Simulation summary

* S4Se2Sn2Zr [P3m1, No. 156], at 3 GPa: HSE06+D3(BJ) volume 21.1 Å^3/atom
* KO3Ta [Pm-3m, No. 221], +2.4% uniaxial strain along [001]: SevenNet-l3i5 (machine-learned potential) volume 13.3 Å^3/atom; vs lab value: unstrained KO3Ta (Pm-3m): volume = 12.69 Å³/atom (298 K, diffraction)
* ordered Hf0.5Ti0.5NiW [Imm2, No. 44]: PET-OMat-S (machine-learned potential) ΔHf -0.10 eV/atom
* AlO4Ta [C2/m, No. 12]: GW (G0W0@r2SCAN) theoretical Eg 6.43 eV
* In8PbSn [C2/m, No. 12], -2.4% biaxial strain in the (010) plane, other dimensions held: PBEsol (remark: without LO-TO splitting) highest-frequency Γ mode without LO–TO splitting 127 cm^-1
* AsRhTi [F-43m, No. 216]: M08-HX theoretical Eg 3.47 eV
* GaMgPdZr [F-43m, No. 216]: PBEsol single-crystal elastic constant C44 63.25 GPa, directionally averaged bare plasma frequency 4.784 eV, direction-averaged resistivity scaling figure of merit (ρ0λ) 13.64 10⁻¹⁶ Ω m², Poisson's ratio (Hill) 0.355, longitudinal wave speed cL in a polycrystal 4.828 km/s, shear sound speed (polycrystalline) 2.291 km/s
* Cl6CsInK2 [R3, No. 146]: optB88-vdW (remark: doubtful: it includes the strain energy of another functional's geometry) ΔHf -1.86 eV/atom